Within PET-OMAD-S (machine-learned potential), InI (indium(I) iodide) in Cmcm, #63 (at 1 GPa) is found to have a volume of 33 Å³ per atom. Measurements on InI (Cmcm) at ambient pressure find a volume of 37.20 Å³/atom (diffraction).
Within r2SCAN meta-GGA, YTiGa in P4/nmm is found to have a volume of 22 Å³ per atom.